First-principles data

* monoclinic Li3AcAs2 (space group C2/m): PET-OMat-S (machine-learned potential) shear modulus (Hill average) 34.84 GPa, Young's modulus (Hill average) 84.02 GPa, Poisson's ratio (Hill average) 0.206, longitudinal speed of sound in a polycrystal 4.196 km/s, transverse speed of sound in a polycrystal 2.553 km/s, elastic Debye temperature 306.4 K
* cubic Cu5O8 (space group F-43m): MACE-MPA-0 (machine-learned potential) shear modulus (Hill average) 28.69 GPa, Young's modulus (Hill average) 79.60 GPa, elastic constant C11 138.5 GPa, elastic constant C12 107.4 GPa, elastic constant C44 43.16 GPa, Poisson's ratio (Hill average) 0.387
* Cs3KSc4Te8 (space group Imm2): PET-OMat-S (machine-learned potential) shear modulus (Hill average) 16.53 GPa, Young's modulus (Hill average) 41.57 GPa, highest zone-centre vibration of the computed cell 230.1 cm⁻¹, energy of mixing from CsScTe2 and KScTe2 in the P63/mmc structure 4.675 meV/atom, Poisson's ratio (Hill average) 0.257, longitudinal speed of sound in a polycrystal 3.262 km/s
* hexagonal Mg3RuPd2Sn3 (space group P-62m): PET-MAD-S 1.6 (machine-learned potential) shear modulus (Hill average) 42.28 GPa, Young's modulus (Hill average) 109.5 GPa, elastic constant C11 158.2 GPa, elastic constant C12 79.83 GPa, elastic constant C13 55.29 GPa, elastic constant C33 117.7 GPa
* tetragonal Mn5Te4 (space group I4/m): MACE-MPA-0 (machine-learned potential) shear modulus (Hill average) 22.13 GPa, Young's modulus (Hill average) 53.54 GPa, elastic constant C11 46.01 GPa, elastic constant C12 30.28 GPa, elastic constant C13 12.33 GPa, elastic constant C33 75.44 GPa
* cubic Ir4InSe8 (space group F-43m): PET-MAD-S 1.6 (machine-learned potential) shear modulus (Hill average) 26.01 GPa, Young's modulus (Hill average) 67.76 GPa, elastic constant C11 82.05 GPa, elastic constant C12 44.75 GPa, elastic constant C44 32.51 GPa, Poisson's ratio (Hill average) 0.302
* tetragonal CaMgF4 (space group I41md): GAM shear modulus (Hill average) 26.17 GPa, Young's modulus (Hill average) 70.23 GPa, energy of mixing from MgF2 and CaF2 in the P42/mnm structure 34.85 meV/atom, Poisson's ratio (Hill average) 0.342, longitudinal speed of sound in a polycrystal 6.214 km/s, transverse speed of sound in a polycrystal 3.048 km/s
* Ga3BNP3 (space group Cm): PBEsol shear modulus (Hill average) 74.31 GPa, Young's modulus (Hill average) 184.3 GPa, Poisson's ratio (Hill average) 0.240, Vickers hardness (empirical estimate) 11.22 GPa, longitudinal speed of sound in a polycrystal 6.998 km/s, transverse speed of sound in a polycrystal 4.093 km/s
* orthorhombic Gd2Pd4SiGe3 (space group Amm2): SevenNet-0 (machine-learned potential) shear modulus (Hill average) 24.50 GPa, Young's modulus (Hill average) 68.51 GPa, highest zone-centre vibration of the computed cell 321.0 cm⁻¹, energy of mixing from GdPd2Si2 and GdPd2Ge2 in the I4/mmm structure -13.04 meV/atom, Poisson's ratio (Hill average) 0.398, longitudinal speed of sound in a polycrystal 4.050 km/s
* orthorhombic Ti6Co2NiPd3 (space group Cmmm): EAM (force field) shear modulus (Hill average) 33.04 GPa, Young's modulus (Hill average) 91.42 GPa, Poisson's ratio (Hill average) 0.384, longitudinal speed of sound in a polycrystal 4.986 km/s, transverse speed of sound in a polycrystal 2.167 km/s, elastic Debye temperature 292.9 K
* wulfenite (PbMoO4) (space group I41/a): PET-OMat-S (machine-learned potential) shear modulus (Hill average) 22.85 GPa, Young's modulus (Hill average) 61.48 GPa, elastic constant C11 98.08 GPa, elastic constant C12 61.13 GPa, elastic constant C13 48.22 GPa, elastic constant C33 87.54 GPa; vs measured: shear modulus 24.5 GPa (wulfenite, single crystal, 298 K, isotropic average), Young's modulus 66 GPa, C11 109.2 GPa (experiment of Coquin 1971), C12 68 GPa (ultrasound velocities), C13 50.7 GPa (experiment of Gabrielyan 1975), C33 92 GPa (ultrasound velocities)
* BaRhPt2Ga4 (space group R-3m): MACE-MPA-0 (machine-learned potential) shear modulus (Hill average) 33.69 GPa, Young's modulus (Hill average) 88.53 GPa, elastic constant C11 151.5 GPa, elastic constant C12 77.78 GPa, elastic constant C13 51.21 GPa, elastic constant C33 89.33 GPa
* monoclinic Y4CTe2 (space group C2/m): PBEsol shear modulus (Hill average) 45.40 GPa, Young's modulus (Hill average) 112.1 GPa, Poisson's ratio (Hill average) 0.235, longitudinal speed of sound in a polycrystal 4.609 km/s, transverse speed of sound in a polycrystal 2.714 km/s, elastic Debye temperature 310.6 K
* orthorhombic ordered Sr0.75Ca0.25S (space group Cmmm): PBEsol shear modulus (Hill average) 35.97 GPa, Young's modulus (Hill average) 88.64 GPa, Poisson's ratio (Hill average) 0.232, longitudinal speed of sound in a polycrystal 5.422 km/s, transverse speed of sound in a polycrystal 3.203 km/s, elastic Debye temperature 358.8 K
* triclinic Ti3W5O16 (space group P1): SevenNet-0 (machine-learned potential) (remark: doubtful: it relaxed to a cell whose proportions differ from the given one's by over 8%) shear modulus (Hill average) 48.57 GPa, Young's modulus (Hill average) 132.3 GPa, highest zone-centre vibration of the computed cell 569.8 cm⁻¹, Poisson's ratio (Hill average) 0.362, longitudinal speed of sound in a polycrystal 5.211 km/s, transverse speed of sound in a polycrystal 2.425 km/s
* orthorhombic GaAlIn4P3Sb3 (space group Pmm2): PET-MAD-S 1.6 (machine-learned potential) shear modulus (Hill average) 28.75 GPa, Young's modulus (Hill average) 73.53 GPa, highest zone-centre vibration of the computed cell 399.0 cm⁻¹, energy of mixing from GaAl5P3Sb3 and GaIn5P3Sb3 in the Pmm2 structure -2.441 meV/atom, Poisson's ratio (Hill average) 0.279, Vickers hardness (empirical estimate) 4.341 GPa
* SnPtO4 (space group C2/m): SevenNet-l3i5+D3(BJ) (machine-learned potential) shear modulus (Hill average) 38.78 GPa, Young's modulus (Hill average) 98.01 GPa, Poisson's ratio (Hill average) 0.264
* tetragonal Co3NiPt4 (space group I4/mmm): EAM (force field) shear modulus (Hill average) 63.68 GPa, Young's modulus (Hill average) 174.9 GPa, highest zone-centre vibration of the computed cell 245.4 cm⁻¹, energy of mixing from CoPt and NiPt in the P4/mmm structure 0.707 meV/atom, Poisson's ratio (Hill average) 0.373, longitudinal speed of sound in a polycrystal 4.373 km/s
* monoclinic Y4ScAlO9 (space group P21/c): MACE-MPA-0+D3(BJ) (machine-learned potential) shear modulus (Hill average) 52.03 GPa, Young's modulus (Hill average) 135.4 GPa, highest zone-centre vibration of the computed cell 807.4 cm⁻¹, energy of mixing from Y4Al2O9 and Y4Sc2O9 in the P21/c structure 17.79 meV/atom, Poisson's ratio (Hill average) 0.302, longitudinal speed of sound in a polycrystal 6.423 km/s
* orthorhombic LaCo2Pt3 (space group Cmmm): SevenNet-0 (machine-learned potential) shear modulus (Hill average) 46.43 GPa, Young's modulus (Hill average) 126.3 GPa, Poisson's ratio (Hill average) 0.360, longitudinal speed of sound in a polycrystal 3.992 km/s, transverse speed of sound in a polycrystal 1.867 km/s, elastic Debye temperature 241.0 K
* CaIn2Ir4Ge4 (space group I-42m): PET-OMAD-S (machine-learned potential) shear modulus (Hill average) 64.78 GPa, Young's modulus (Hill average) 169.2 GPa, elastic constant C11 255.6 GPa, elastic constant C12 61.10 GPa, elastic constant C13 111.4 GPa, elastic constant C33 231.9 GPa
* Rh2Ni3 (space group R-3m): SevenNet-l3i5 (machine-learned potential) shear modulus (Hill average) 77.72 GPa, Young's modulus (Hill average) 208.6 GPa, elastic constant C11 350.3 GPa, elastic constant C12 170.2 GPa, elastic constant C13 137.6 GPa, elastic constant C33 383.6 GPa
* hexagonal YPdSn (space group P-62m): PET-OMAD-S (machine-learned potential) shear modulus (Hill average) 39.46 GPa, Young's modulus (Hill average) 104.5 GPa, elastic constant C11 154.1 GPa, elastic constant C12 64.57 GPa, elastic constant C13 86.58 GPa, elastic constant C33 113.7 GPa
* rhombohedral PdPt3Te5Se3 (space group R3): r2SCAN (remark: doubtful: differences from other cells or methods may come from unequal k-meshes, smearings or other settings) shear modulus (Hill average) 27.49 GPa, Young's modulus (Hill average) 75.32 GPa
* LaMnSbO6 (space group P312): SevenNet-l3i5 (machine-learned potential) shear modulus (Hill average) 49.08 GPa, Young's modulus (Hill average) 130.8 GPa, elastic constant C11 228.9 GPa, elastic constant C12 116.2 GPa, elastic constant C13 86.99 GPa, elastic constant C33 162.2 GPa
* cubic CaPtPdIn (space group F-43m): MACE-MPA-0 (machine-learned potential) shear modulus (Hill average) 16.43 GPa, Young's modulus (Hill average) 46.48 GPa, elastic constant C11 98.46 GPa, elastic constant C12 86.24 GPa, elastic constant C44 31.05 GPa, Poisson's ratio (Hill average) 0.414
* tetragonal Ba5Ga (space group P4/mmm): PET-MAD-S 1.6 (machine-learned potential) shear modulus (Hill average) 7.60 GPa, Young's modulus (Hill average) 18.48 GPa, elastic constant C11 28.98 GPa, elastic constant C12 -0.67 GPa, elastic constant C13 6.57 GPa, elastic constant C33 15.60 GPa
* triclinic Na4MgSiGeSe6 (space group P1): SevenNet-l3i5 (machine-learned potential) shear modulus (Hill average) 14.09 GPa, Young's modulus (Hill average) 35.90 GPa, highest zone-centre vibration of the computed cell 404.8 cm⁻¹, energy of mixing from Na4MgSi2Se6 and Na4MgGe2Se6 in the C2 structure 0.659 meV/atom, Poisson's ratio (Hill average) 0.274, longitudinal speed of sound in a polycrystal 3.563 km/s
* monoclinic AlGa3Ge2O10 (space group Cm): MACE-MPA-0+D3(BJ) (machine-learned potential) shear modulus (Hill average) 78.16 GPa, Young's modulus (Hill average) 205.1 GPa, highest zone-centre vibration of the computed cell 835.0 cm⁻¹, energy of mixing from Ga2GeO5 and Al2GeO5 in the Cmcm structure 4.941 meV/atom, Poisson's ratio (Hill average) 0.312, longitudinal speed of sound in a polycrystal 7.366 km/s
* trigonal Hf4SeSTe6 (space group P3m1): r²SCAN+D3(BJ) shear modulus (Hill average) 19.58 GPa, Young's modulus (Hill average) 47.30 GPa, energy of mixing from Hf2SeTe3 and Hf2STe3 in the P-3m1 structure -0.701 meV/atom, Poisson's ratio (Hill average) 0.208
* HfTi3Cr3N7 (space group R3m): PET-OMat-S (machine-learned potential) shear modulus (Hill average) 147.0 GPa, Young's modulus (Hill average) 361.6 GPa, elastic constant C11 432.4 GPa, elastic constant C12 135.0 GPa, elastic constant C13 128.7 GPa, elastic constant C33 367.5 GPa
* rhombohedral ScAlTe3 (space group R-3): SevenNet-l3i5 (machine-learned potential) shear modulus (Hill average) 16.96 GPa, Young's modulus (Hill average) 43.81 GPa, elastic constant C11 58.15 GPa, elastic constant C12 23.86 GPa, elastic constant C13 24.35 GPa, elastic constant C33 54.37 GPa